Calculated properties

According to DFT (PBEsol), CoMoGe2 (P2_1) (+2% axial strain in the [010] direction) has a volume per atom of 13.8 Å3/atom.
At the MACE-MPA-0 (machine-learned potential) level, GaAlPSb (P3m1) shows a volume per atom of 25.4 Å3/atom.
According to DFT (PBEsol), CdZnS2 (P3m1) (+1% (10-10) biaxial strain) has a volume per atom of 22.1 Å3/atom.
At the DFT (PBEsol) level, NaBeSb (P6_3/mmc) (-0.8% (0001) biaxial strain) shows a volume per atom of 22.4 Å3/atom. In the lab, unstrained NaBeSb (P63/mmc) shows a volume of 23.10 Å³/atom (diffraction).
At the PET-OMAD-S (machine-learned potential) level, HfZrTi2O8 (P-4m2) (-0.8% (110) biaxial strain) shows a volume per atom of 12.6 Å3/atom.
According to DFT (PBEsol), AgCuAl2 (P4mm) has a volume per atom of 14.9 Å3/atom.
According to PET-OMat-S (machine-learned potential), TaNbN2 (Pmm2) (at 5 GPa) has a volume per atom of 10.9 Å3/atom.
According to DFT (PBE), AgPd6AuSn4 (P-3m1) has a volume per atom of 17.8 Å3/atom.